DFT results

According to B1WC, Cu₂HgGeS₂Se₂ in Fmm2, orthorhombic has a calculated smallest direct gap of 0.826 eV.
According to HSEsol, KInCl₃ in R3, rhombohedral has a calculated smallest direct gap of 3.309 eV.
According to hybrid DFT (HSE06), Rb₂ZrBr₆ in I4/m, tetragonal has a calculated smallest direct gap of 3.943 eV.
According to DFT (r2SCAN), Al₂AsBi in C222, orthorhombic (same cell size and shape as Al₂AsSb) has a calculated smallest direct gap of 1.099 eV.
At the DD-RSH-CAM level, zinc-blende CdTe in F-43m (+2% biaxial strain in the (110) plane) shows a calculated smallest direct gap of 1.507 eV. As measured, unstrained CdTe (F-43m) has a band gap of 1.44 eV.
At the hybrid DFT (HSE06) level, HfZr₂TiO₈ in P-42m, tetragonal ((100)-plane biaxial strain: -1%) shows a calculated smallest direct gap of 5.155 eV.
At the hybrid DFT (HSE06) level, Cd3In2O6 in R3m (on the lattice of Mg3In2O6) shows a calculated smallest direct gap of 1.631 eV.
At the hybrid DFT (HSE06) level, In5GaAs2P4 in C2 shows a calculated smallest direct gap of 1.150 eV and a m_h* (harmonic average over directions) of 0.152 m0.
At the AM05 level, Ca4HgO5 in I4/m shows a calculated smallest direct gap of 1.831 eV.
At the HISS level, GaNbO4 in C2/m shows a calculated smallest direct gap of 6.214 eV.
According to hybrid DFT (HSE06), AlB3SbAs3 in Pm has a calculated smallest direct gap of 1.121 eV and a m_h* (harmonic average over directions) of 0.273 m0.
At the hybrid DFT (HSE06) level, Ac₂SeSBr₂ in P-4m2, tetragonal ((001)-plane biaxial strain: +0.5%) shows a calculated smallest direct gap of 4.159 eV.
According to GW (G₀W₀@r2SCAN), wurtzite ZnTe has a calculated smallest direct gap of 2.489 eV. Experimentally, ZnTe (P63mc) has a band gap of 2.3 eV (nanostructure, micro-photoluminescence of single nanowires at room temperature).
According to PBEsol+U, LuRhF₆ in R-3, rhombohedral has a calculated smallest direct gap of 1.902 eV.
According to hybrid DFT (HSE06), SrCaPCl in P3m1, trigonal has a calculated smallest direct gap of 2.769 eV.
According to hybrid DFT (HSE06), CaCdSe2 in R-3m (on the lattice of CaMgSe2) has a calculated smallest direct gap of 3.067 eV.
According to r2SCAN+D3(BJ), KSrHgAs in F-43m, cubic (same cell size and shape as KSrHgSb) has a calculated smallest direct gap of 1.094 eV.
According to hybrid DFT (HSE06), LaInAl₂N₄ in I-4, tetragonal has a calculated smallest direct gap of 2.339 eV.
At the r2SCAN50 level, In3PAsSb in Imm2 shows a calculated smallest direct gap of 2.475 eV.
At the hybrid DFT (HSE06) level, ordered CdS₀.₅Se₀.₅ in I4₁/amd, tetragonal ((001) in-plane biaxial strain of +1.5%, no out-of-plane cell relaxation) shows a calculated smallest direct gap of 1.372 eV, an energy relative to the unstrained structure of 4.880 meV atom⁻¹ and an avg. in-plane stress (+ = tension) of 2.308 GPa.
According to PBEsol+D3, AgCu3O2 in P2 has a calculated smallest direct gap of 0.268 eV.
According to DD-RSH-CAM, Cs3AuCl2 in I4/mmm has a calculated smallest direct gap of 4.539 eV.
At the evGW0@r2SCAN level, Cu2ZnIn2Se3S2 in Cm shows a calculated smallest direct gap of 0.587 eV.
According to HISS, InAl₄P₄As in R3m, rhombohedral has a calculated smallest direct gap of 3.228 eV.
According to DFT (r2SCAN), BaBi2ZrO6 in R-3 has a calculated smallest direct gap of 3.249 eV.
At the hybrid DFT (HSE06) level, Cu₃Sc₃SeS₅ in P31m, trigonal shows a calculated smallest direct gap of 1.202 eV.
At the B3LYP level, InAlAsSb in P3m1, trigonal shows a calculated smallest direct gap of 0.905 eV.
According to DD-RSH-CAM, TaIrGe in F-43m, cubic has a calculated smallest direct gap of 2.111 eV.
According to hybrid DFT (HSE06), ordered Mg₀.₄Zn₀.₆O in I-4m2, tetragonal has a calculated smallest direct gap of 3.125 eV. Experiment gives Mg0.4Zn0.6O (alloy, wurtzite, P63mc) an optical gap of 4.35 eV (film, 298 K, approximate, excitonic absorption edge, barrier layers, optical transmittance).
According to HSE06+D3(BJ), NaSbS3 in Cmc21 (remark: doubtful) has a calculated smallest direct gap of 0.558 eV.
According to DSH, Mg₂HfZrN₄ in P2/m, monoclinic ((010)-plane biaxial strain: +3.6%) has a calculated smallest direct gap of 2.144 eV.
According to DFT (r2SCAN), ScGaZnO4 in R3m (+0.75% biaxial strain in the (0001) plane) has a calculated smallest direct gap of 2.962 eV.